First-principles data

At the DFT-LDA level, Sn2Au (Fm-3m) shows a DOS near EF (about ±0.2 eV) of 0.531 states/eV per atom.
According to HISS, ZrCoZn (Cmcm) (+1.6% uniaxial strain along [001], other dimensions held) has a DOS near EF (about ±0.2 eV) of 0.393 states/eV per atom, a total energy per atom referenced to zero strain of 2.916 meV/atom and a uniaxial stress (+ tensile, − compressive) of 3.784 GPa.
At the r²SCAN level, SnGe3 (P3m1) (uniaxial [11-20] strain of -1%) shows an average transverse strain of 0.194 %.
According to r²SCAN+rVV10, Si2Se3 (R-3m) has a theoretical band gap of 0.00 eV.
At the RPA@r²SCAN level, Hf4AsPTe4 (C2/m) shows a Hf2PTe2–Hf2AsTe2 mixing energy (R-3m endmembers as reference) of -1.354 meV/atom.
At the rev-vdW-DF2 level, CsRbSn2O3 (C2) (on the lattice of CsKSn2O3) shows a theoretical Eg (direct) of 1.403 eV.
At the HSE level, La2Zn2GeSn (Amm2) shows a volume per atom of 24.9 Å3/atom.
According to ωB97X, TaLaBa2O6 (R-3) (uniaxial [1-100] strain of +2.4%) (remark: doubtful: the cells may differ in a second way, such as a distortion that only some of them made, so their differences needn't come from the stated change) has a theoretical band gap of 10.16 eV.
According to HSE12s, AuRb2Cl (P4/mmm) has a theoretical Eg (direct) of 2.796 eV.
According to DFT-LDA, ZrCu2P2 (P-3m1) has a min. optical phonon freq. at Γ (imag. as negative) of 111.7 cm-1.
At the rigid-ion Morse (force field) level, SnTi2O6 (P-31m) shows a volume per atom of 10.9 Å3/atom.
At the DFT-LDA level, S (C2221) (+0.75% biaxial strain in the (001) plane) shows a volume per atom of 22.1 Å3/atom. In the lab, unstrained S (Fddd) shows a volume of 25.76 Å³/atom (298 K, diffraction).
According to PET-OMAD-S (machine-learned potential), Al4Zn2La2SiGe (Amm2) has a formation energy per atom of -0.43 eV/atom.
At the r²SCAN-L level, Al4In2N3P3 (P3m1) shows a volume per atom of 16.9 Å3/atom.
At the r²SCAN level, FeLiF4 (I-4) shows a min. optical phonon freq. at Γ (imag. as negative) of 15.83 cm-1.
According to GGA-PBEsol, HfLuSbO6 (P312) (with the lattice vectors of LaHfSbO6) has a theoretical band gap of 2.73 eV.
At the r²SCAN+rVV10 level, Au2NiF8 (C2/m) shows a net magnetic moment μ of 0.18 μB/atom.
According to HSE12s, MnSrBaTeO6 (F-43m) (remark: not the ground state; doubtful) has a hole eff. mass (directional harmonic avg.) of 0.684 mₑ.
According to HSE, AlTiIrTa (F-43m) (remark: not the ground state) has a DOS near EF (about ±0.2 eV) of 0.032 states/eV per atom, a spin polarization ratio near the Fermi energy of 64.27 %, an arithmetic mean of the Voigt and Reuss shear moduli of 111.2 GPa, a Young's modulus (Voigt–Reuss–Hill average) of 282.3 GPa, a second-order elastic constant C11 of 324.4 GPa and a second-order elastic constant C12 of 144.3 GPa.
At the r²SCAN level, Sc2CuAuTe4 (I-42m) shows an average electron effective mass of 0.44 mₑ.
At the HSE level, ZnMg2O3 (P3m1) (12 GPa) shows a theoretical Eg (direct) of 4.375 eV.
At the HSE level, SnCuAu4 (Cmmm) (remark: doubtful: it includes the strain energy of another functional's geometry) shows a formation energy per atom of -0.04 eV/atom.
At the GGA-PBEsol level, Al3In3Y2 (Pmmm) shows a ΘD (elastic) of 335.1 K.
At the optB88-vdW level, Cu3Ag2 (R-3m) shows a DOS near EF (about ±0.2 eV) of 0.273 states/eV per atom.
At the r²SCAN level, AuCsF6 (R-3) (under biaxial strain of -3% in the (10-10) plane, other dimensions fixed) (remark: without LO-TO splitting) shows a highest phonon wavenumber at q = 0 (without LO–TO splitting) of 628 cm-1. As measured, unstrained AuCsF6 (R-3) has a highest zone-centre phonon of 640 cm⁻¹ (powder, infrared absorption).
At the r²SCAN level, CrPb2O4 (I4/mmm) shows a volume per atom of 13.3 Å3/atom.
At the OFR2 level, Hf3Sb (Pm-3n) shows a volume per atom of 20.9 Å3/atom.
At the WC level, Al2CuAg (Cm) shows a DOS near EF (about ±0.2 eV) of 0.328 states/eV per atom and a mean carrier speed at the Fermi energy of 9.219 10⁵ m/s.
At the PET-MAD-S 1.6 (machine-learned potential) level, TaIrSi (F-43m) shows a bulk modulus K of 208 GPa.
At the r²SCAN level, MnK2Cl4Br2 (I4/mmm) (-1.2% (001) biaxial strain) (remark: without LO-TO splitting) shows a highest phonon wavenumber at q = 0 (without LO–TO splitting) of 352 cm-1.
At the GGA-PBEsol level, Li2NaAsBr6 (R-3) shows an average electron effective mass of 0.79 mₑ.
According to PET-OMat-S (machine-learned potential), MgCu2SiS3Te (Cm) has a volume per atom of 20.9 Å3/atom.